First-principles data

* scheelite-type MoBaO4 (space group I41/a): DFT (r2SCAN) E_form -2.76 eV per atom [experiment: formation enthalpy = -1550 kJ/mol (scheelite, tetragonal, powder, 298.15 K, solution calorimetry)]
* Sn3RhIr2Mg3 (space group P-62m): DFT-PBEsol softest optical mode frequency at q = 0 (negative if unstable) 83.74 cm-1, 300 K lattice-scattering resistivity in the basal plane 19.19 μΩ cm, phonon-limited resistivity along the c axis at room temperature 35.34 μΩ cm, EPC constant λ 0.494, electron mean free path at room temperature 9.020 nm